r²SCAN+D4 predicts that triclinic PtS2Cl6 (P-1) has an E_form of -0.4 eV/atom.
r²SCANh predicts that Li2MgS2 (P-3m1) has an E_form of -1.6 eV/atom.
r2SCAN meta-GGA predicts that monoclinic CsKCdO2 (P2_1/c) has a calculated minimum direct band gap of 2.04 eV.
optB88-vdW gives orthorhombic GeTe (germanium(II) telluride) (Pnma) a net spin moment of 0.0 μB/atom.
r2SCAN meta-GGA predicts that orthorhombic LuCo2InO6 (Pmc2_1) has a density ρ of 8.46 g/cm3, a signed distance to the hull of all other phases (positive above) of 43 meV/atom and a cohesive energy of the solid of 5.37 eV/atom.
PBE0 predicts that Ba2CaWO6 (Fm-3m) has a calculated minimum direct band gap of 5.12 eV, a density ρ of 6.68 g/cm3 and a signed distance to the hull of all other phases (positive above) of -63 meV/atom. When Ba2CaWO6 (I4/m) is measured, the band gap is 3.6 eV (powder, diffuse reflectance).
DFT (PBE) gives MnCr3Te6 (R-3) a volume per atom of 26 Å³ per atom.
DFT (PBE) gives enargite-type copper selenophosphate a density ρ of 5.29 g/cm3, a signed distance to the hull of all other phases (positive above) of -25 meV/atom, a cohesive energy of the solid of 3.21 eV/atom and a D(EF) of 0.01 per eV per atom.
r²SCAN+rVV10 gives Mo(OH)3 (P-1) a volume per atom of 8 Å³ per atom.
r2SCAN meta-GGA predicts that triclinic K3LiBe7F18 (P-1) has a calculated VBM–CBM gap of 7.2 eV.
r²SCAN+rVV10 gives monoclinic Ba3AgZnP3 (P2_1/m) a density ρ of 5.04 g/cm3, a signed distance to the hull of all other phases (positive above) of 6 meV/atom and a cohesive energy of the solid of 3.80 eV/atom.
r2SCAN meta-GGA predicts that orthorhombic NaRhGeO4 (Imma) has a density ρ of 5.53 g/cm3, a signed distance to the hull of all other phases (positive above) of -3 meV/atom and a cohesive energy of the solid of 4.69 eV/atom.